Experiment gives BaZr0.5Sn0.5O3 (alloy, Pm-3m) a band gap of 4.2 eV (UV-vis diffuse reflectance at room temperature).
Q: What does HSE06@PBE give for Ba2ZrSnO6 (space group P4/mmm)?
A: The calculated smallest direct gap is 4.286 eV.

As measured, SrTiO3 (Pm-3m) has a smallest direct gap of 3.74 eV (photoelectrolysis quantum efficiency).
Q: What does SCAN give for cubic perovskite STO?
A: The calculated smallest direct gap is 2.683 eV.

Q: What does GW (G0W0 from PBE) give for CuAu-ordered GaAlN2 (space group P-4m2)?
A: The calculated smallest direct gap is 4.322 eV.

Task: estimate the PBEsol result for HfGeSi2O8 (space group Imm2) (+2% biaxial strain in the (001) plane, other dimensions held).
Answer: calculated smallest direct gap 2.400 eV

Q: What does HSE06@PBE give for K₂Se (potassium selenide) (space group P6₃/mmc, No. 194) (at 0.5 GPa)?
A: The calculated smallest direct gap is 2.543 eV.

Task: estimate the LDA result for GeSiN₂O (space group P2₁, No. 4) (-1% biaxial strain in the (100) plane).
Answer: calculated smallest direct gap 4.103 eV

Task: estimate the HSE06@PBE result for InAsO₄ (indium arsenate) (space group P3₁21, No. 152).
Answer: calculated smallest direct gap 4.303 eV

Task: estimate the PBE result for Bi₃V₃N₈ (space group Pm, No. 6).
Answer: calculated smallest direct gap 0.779 eV

Task: estimate the vdW-DF-cx result for ZrMo₂O₈ (zirconium molybdate) (space group P3̄m1, No. 164) (+1.5% biaxial strain in the (0001) plane).
Answer: calculated smallest direct gap 3.174 eV

Q: What does HSE06@PBE give for Sr₂BiNbO₆ (space group I4/m, No. 87) (at 7.5 GPa)?
A: The calculated smallest direct gap is 3.294 eV.

Task: estimate the HSE06@PBE result for Al₅PAs₄ (space group I4̄, No. 82).
Answer: calculated smallest direct gap 2.562 eV

Experiment gives unstrained Si3N4 (c (cubic), Fd-3m) a band gap of 4.8 eV.
Task: estimate the HSE06@PBE result for willemite-II silicon nitride (+1.5% uniaxial strain along [111], other dimensions held).
Answer: calculated smallest direct gap 5.607 eV

Experiment gives ZnSe (F-43m) a band gap of 2.7 eV (p-type).
Q: What does PBE give for ZnSe (space group P63mc) (on the lattice of ZnS)?
A: The calculated smallest direct gap is 1.812 eV.

When AlP (zincblende, F-43m) at ambient pressure is measured, the smallest direct gap is 3.62 eV (298 K).
Q: What does GW (G0W0 from PBE) give for wurtzite aluminum phosphide (space group P6₃mc, No. 186) (at 1 GPa)?
A: The calculated smallest direct gap is 3.347 eV.

Task: estimate the PBE result for SrSc₂TiO₆ (space group R32, No. 155).
Answer: calculated smallest direct gap 2.320 eV

Q: What does PBEsol give for Zn₆S₃SeTe₂ (space group P3m1, No. 156) (-0.8% biaxial strain in the (0001) plane)?
A: The calculated smallest direct gap is 0.279 eV.